First-principles data

| compound | space group | system | functional | remark | result | expt. |
|---|---|---|---|---|---|---|
| PdCuGa2 | Fm-3m | - | AM05 | - | N(E) within ~0.2 eV of E_F 0.220 states/eV per atom; ⟨v_F⟩ 11.43 10⁵ m/s | - |
| calcium barium bromide CaBa2Br6 | No. 166 | - | DFT (LDA) | - | CBM effective mass 0.80 m₀ | - |
| MnFe3 intermetallic | No. 223 | - | DFT-PBEsol | doubtful | E_f 0.06 eV per atom | - |
| RuCo2Ni2 intermetallic | No. 166 | +1.6% equibiaxial strain in (0001) | MACE-MPA-0 (machine-learned potential) | without LO-TO splitting | highest-frequency Γ mode without LO–TO splitting 245 cm⁻¹ | - |
| SnHfSi2O7 | No. 5 | - | r2SCAN+D3(BJ)-ATM | - | CBM effective mass 1.12 m₀ | - |
| Au2ZnGeTe4 | No. 82 | - | PET-OMat-S (machine-learned potential) | - | G_H 17.59 GPa; Young's modulus (Voigt–Reuss–Hill average) 46.63 GPa; second-order elastic constant C11 60.44 GPa; second-order elastic constant C12 37.68 GPa; second-order elastic constant C13 36.99 GPa; second-order elastic constant C33 56.42 GPa | - |
| ZrPdGeSi | No. 31 | in the ZrNiGeSi lattice | DFT-PBEsol | - | λ_e-ph 0.338; electron mean free path at 300 K 5.956 nm | - |
| Hg5Se4Te | No. 160 | +2.4% [0001] uniaxial strain, lateral dimensions fixed | Stillinger-Weber (force field) | - | strain-induced change in total energy 4.014 meV atom⁻¹; axial stress under uniaxial loading (tensile positive) 1.818 GPa | - |
| InGaPAs | No. 156 | -1.6% equibiaxial strain in (10-10) | DFT-PBEsol | - | cell volume per atom 23.5 Å³ per atom | - |
| Ga2AlAsS3 | No. 8 | - | MS2 | - | reciprocal of the direction-averaged inverse hole effective mass 0.548 m₀ | - |
| CuInSiTe4 | I-4 | - | DFT-r2SCAN | - | a-axis lattice constant 6.249 angstrom; cell parameter along the c axis 11.35 angstrom; density ρ 5.371 g cm⁻³; average nearest-neighbor distance ⟨d_NN⟩ 2.585 angstrom | - |
| CsSbSTe | No. 160 | - | DFT-r2SCAN | - | E_f -0.68 eV per atom | - |
| silver zinc gallium sulfide AgZnGaS3 | No. 8 | - | DFT-PBEsol | doubtful | average high-frequency dielectric constant 7.186; long-wavelength index of refraction (isotropic average) 2.681 | - |
| titanium rhodium carbide Ti2RhC | No. 194 | in the V2RhC lattice | HSEsol+SOC | - | calculated band gap 0.00 eV | - |
| PH2F3 | No. 63 | - | r2SCAN+D3(BJ) | doubtful: two programs disagree under rVV10 | cell volume per atom 11.1 Å³ per atom | - |
| Ga4CO4 | No. 82 | - | WC | - | calculated band gap 2.10 eV | - |
| bismuth gallium oxide BiGaO3 | No. 8 | at p = 6 GPa | HISS | - | calculated band gap 3.68 eV | - |
| Rb4SSe | No. 166 | - | r2SCAN+rVV10 | - | Debye temperature Θ_D from the average sound velocity 145.1 K | - |
| TaP | Pnma | - | HISS | without LO-TO splitting | highest-frequency Γ mode without LO–TO splitting 416 cm⁻¹ | TaP (non-centrosymmetric body-centred tetragonal (NbAs type), I41md): highest zone-centre phonon = 410.9 cm⁻¹ (single crystal, 300 K, polarized micro-Raman) |
| Ag2In4Ni2BiSb3 | No. 5 | - | DFT-PBEsol | doubtful: the cells may differ in a second way, such as a distortion that only some of them made, so their differences needn't come from the stated change | max. Γ phonon freq. (computed cell) 170.4 cm⁻¹ | - |
| Ta5W intermetallic | No. 164 | - | DFT-HSE06 | - | calculated band gap 0.00 eV | - |
| HfPtAu2 intermetallic | No. 123 | - | DFT-HSE06 | - | cell volume per atom 17.8 Å³ per atom | - |
| TiWAl | P63/mmc | - | rev-vdW-DF2 | - | N(E) within ~0.2 eV of E_F 0.558 states/eV per atom | - |
| Co2N | Pnnm | +0.8% biaxial strain in the (001) plane | PET-OMAD-S (machine-learned potential) | - | frequency of the lowest Γ-point optical mode (negative values denote imaginary frequencies) 117.6 cm⁻¹ | - |
| TbSF | No. 129 | - | PBEsol+SOC | - | magnetization M 1.98 μB per atom | - |
| Tl2PbI2Cl2 | No. 8 | - | DFT-HSE06 | - | CBM effective mass 0.72 m₀ | - |
| ZrTiSi2O8 | No. 71 | - | TASK | - | calculated minimum direct energy gap 2.267 eV | - |
| MgAl3 | Pm-3m | - | SCAN | - | N(E) within ~0.2 eV of E_F 0.320 states/eV per atom | - |
| magnesium platinum selenide MgPt3Se8 | No. 166 | - | BEEF-vdW | - | E_f -0.35 eV per atom | - |
| zirconium titanium sulfide ZrTiS6 | No. 6 | - | PBEsol+DMFT | - | maximum dynamically screened moment of a d shell in the paramagnetic state 0.000 Bohr magnetons; largest instantaneous d-shell magnetic moment 1.478 Bohr magnetons | - |
| Nb2MoZn intermetallic | No. 123 | - | MS0 | - | N(E) within ~0.2 eV of E_F 0.479 states/eV per atom | - |
| La2PdCu | Amm2 | - | DFT-r2SCAN | - | N(E) within ~0.2 eV of E_F 0.928 states/eV per atom; ⟨v_F⟩ 3.455 10⁵ m/s; directionally averaged bare plasma frequency 3.894 eV; mean ρ_0 × λ over crystal directions 13.54 10⁻¹⁶ Ω m² | - |